[WC] AuLiSe in Cmcm: calculated band-gap energy = 0.92 eV
[hybrid DFT (HSE06)] scheelite-type ZrGeO4: calculated band-gap energy = 5.77 eV
[hybrid DFT (HSE06)] CuO in P42/mmc: calculated band-gap energy = 0.00 eV
[hybrid DFT (HSE06)] LaAu4In in F-43m: calculated band-gap energy = 0.00 eV
[mTASK] D019 Ir3W: calculated band-gap energy = 0.00 eV
[DFT (LDA)] SnInCo in P4/mbm, superlattice with 1/1 periodicity: calculated band-gap energy = 0.00 eV
[hybrid DFT (HSE06)] chalcopyrite CuBSe2: calculated band-gap energy = 2.41 eV
[DFT-PBEsol] Mg2PN3 in Cmc21: calculated band-gap energy = 3.62 eV [measured: band gap = 5.3 eV (powder, N K-edge X-ray emission and absorption spectroscopy)]
[hybrid DFT (HSE06)] TiCaSb2 in R-3m: calculated band-gap energy = 0.00 eV
[optB88-vdW] Pd4YCaSi2P2 in P4mm, superlattice with 1/1 periodicity: calculated band-gap energy = 0.00 eV
[hybrid DFT (HSE06)] NbAlO4 in Fd-3m: calculated band-gap energy = 6.14 eV
[hybrid DFT (HSE06)] Co2FeGa in Fm-3m: calculated band-gap energy = 0.00 eV [measured: band gap = 0 eV (metallic, no gap)]
[DFT (LDA)] Cu2ScLuSi2 in P-3m1, superlattice with 1/1 periodicity: calculated band-gap energy = 0.00 eV
[HSE12s] HgZnAg2Pd4 in P4/mmm, superlattice with 1/1 periodicity (remark: doubtful: it relaxed to a cell whose proportions differ from the given one's by over 8%): calculated band-gap energy = 0.00 eV
[DFT (r2SCAN)] SiTe2 in Pa-3: calculated band-gap energy = 0.00 eV
[hybrid DFT (HSE06)] AuYO2 in P63/mmc: calculated band-gap energy = 3.72 eV